First-principles data

Task: estimate the r2SCAN result for Sc$_{6}$Rh$_{5}$Ge (Immm, #71).
Answer: energy of formation -1.0 eV per atom

Task: estimate the TM result for BeCu (Pm$\bar{3}$m, #221).
Answer: energy of formation -0.1 eV per atom

Q: What does OFR2 give for NiRh2S4 (Fd-3m) (remark: doubtful: it includes the strain energy of another functional's geometry)?
A: The energy of formation is -0.6 eV per atom.

Q: What does SevenNet-0 (machine-learned potential) give for BaSr$_{2}$RhO$_{5}$ (Immm, #71)?
A: The energy of formation is -2.2 eV per atom.

Q: What does PET-MAD-S 1.6 (machine-learned potential) give for Pb$_{3}$Mg$_{2}$Se$_{2}$Te$_{3}$ (Immm, #71)?
A: The energy of formation is -0.8 eV per atom.

Q: What does optB88-vdW give for Zr$_{3}$Nb$_{3}$Au$_{2}$ (R32, #155) (remark: doubtful: it includes the strain energy of another functional's geometry)?
A: The energy of formation is -0.2 eV per atom.

Task: estimate the PET-OMat-S (machine-learned potential) result for ordered Fe$_{3}$Al$_{0.75}$Ga$_{0.25}$ (Imm2, #44).
Answer: energy of formation -0.2 eV per atom

Task: estimate the HSE06 result for TiNi12Sb3 (P4/mmm).
Answer: energy of formation -0.2 eV per atom

Task: estimate the r2SCAN+D3(BJ) result for In$_{5}$AlP$_{2}$As$_{4}$ (P3m1, #156).
Answer: energy of formation -0.4 eV per atom

Q: What does optB88-vdW give for ScRh$_{3}$ (Pm$\bar{3}$m, #221) (remark: doubtful: it includes the strain energy of another functional's geometry)?
A: The energy of formation is -0.7 eV per atom.
When it is measured, the formation enthalpy is -207 kJ/mol, or -0.536 eV per atom (give or take 0.015, by direct synthesis calorimetry).

Task: estimate the optB88-vdW result for HfIrGe (P6$_{3}$mc, #186) (remark: doubtful: it includes the strain energy of another functional's geometry).
Answer: energy of formation -0.7 eV per atom

Task: estimate the r2SCAN result for ordered In$_{0.8}$Al$_{0.2}$As$_{0.1}$P$_{0.1}$Sb$_{0.8}$ (C222, #21).
Answer: energy of formation -0.2 eV per atom

Task: estimate the PET-MAD-S 1.6 (machine-learned potential) result for Ti$_{2}$PdN (P6$_{3}$/mmc, #194).
Answer: energy of formation -1.3 eV per atom

Q: What does r2SCAN give for Mg3Zn5CdSe9 (P31m)?
A: The energy of formation is -1.0 eV per atom.

Q: What does PBEsol give for Ru$_{4}$Rh$_{3}$Ni (P$\bar{6}$m2, #187)?
A: The energy of formation is 0.0 eV per atom.

Task: estimate the PET-OMAD-S (machine-learned potential) result for TaVWSi6 (Fmm2).
Answer: energy of formation -0.5 eV per atom

Q: What does r2SCAN give for Zr$_{6}$N (P$\bar{3}$1m, #162)?
A: The energy of formation is -0.6 eV per atom.

Q: What does SevenNet-0 (machine-learned potential) give for SrRuP (P4/nmm, #129)?
A: The energy of formation is -0.9 eV per atom.

Task: estimate the MACE-MPA-0 (machine-learned potential) result for TiNb$_{2}$Sn (F$\bar{4}$3m, #216).
Answer: energy of formation -0.1 eV per atom

Task: estimate the r2SCAN result for La2Sc2Sb2P (I4/mmm).
Answer: energy of formation -1.3 eV per atom

Task: estimate the OFR2 result for BaCu$_{2}$In (R$\bar{3}$m, #166) (remark: doubtful: it includes the strain energy of another functional's geometry).
Answer: energy of formation -0.2 eV per atom

Task: estimate the HSE06+D3(BJ) result for SbAt3 (R-3) (remark: doubtful: it includes the strain energy of another functional's geometry).
Answer: energy of formation -0.5 eV per atom

Task: estimate the r2SCAN result for CaNiCu$_{4}$ (P$\bar{6}$m2, #187).
Answer: energy of formation -0.1 eV per atom

Q: What does PET-OMat-S (machine-learned potential) give for MnCoPtGa (F$\bar{4}$3m, #216)?
A: The energy of formation is -0.4 eV per atom.

Q: What does AM05 give for Rb$_{2}$TeBr$_{4}$I$_{2}$ (I4/m, #87) (remark: doubtful: it includes the strain energy of another functional's geometry)?
A: The energy of formation is -1.0 eV per atom.

Task: estimate the PET-OMat-S (machine-learned potential) result for Y2Zn2Pb (P4/mbm).
Answer: energy of formation -0.4 eV per atom

Task: estimate the MACE-MPA-0 (machine-learned potential) result for FeCo$_{4}$Pd$_{5}$PtCu (Pm, #6).
Answer: energy of formation 0.0 eV per atom

Q: What does PBEsol give for TiVAl$_{2}$ (P4/mmm, #123)?
A: The energy of formation is -0.3 eV per atom.

Task: estimate the r2SCAN result for ordered Mn$_{3}$Si$_{0.75}$Ge$_{0.25}$ (Pm$\bar{3}$m, #221) (remark: doubtful: the cells may be in different spin or electronic states, so their differences needn't come from the stated change).
Answer: energy of formation -0.2 eV per atom

Task: estimate the r2SCAN result for ordered YSi$_{1.5}$Ge$_{1.5}$ (C2/m, #12).
Answer: energy of formation -0.4 eV per atom

Task: estimate the r2SCAN result for ordered Sr$_{0.5}$Ca$_{0.5}$Pt$_{3}$Ga$_{2}$ (P6/mmm, #191).
Answer: energy of formation -1.0 eV per atom

Task: estimate the r2SCAN+SOC result for Sc$_{2}$HfIr$_{2}$ (P$\bar{3}$m1, #164) (remark: doubtful: it includes the strain energy of another functional's geometry).
Answer: energy of formation -1.0 eV per atom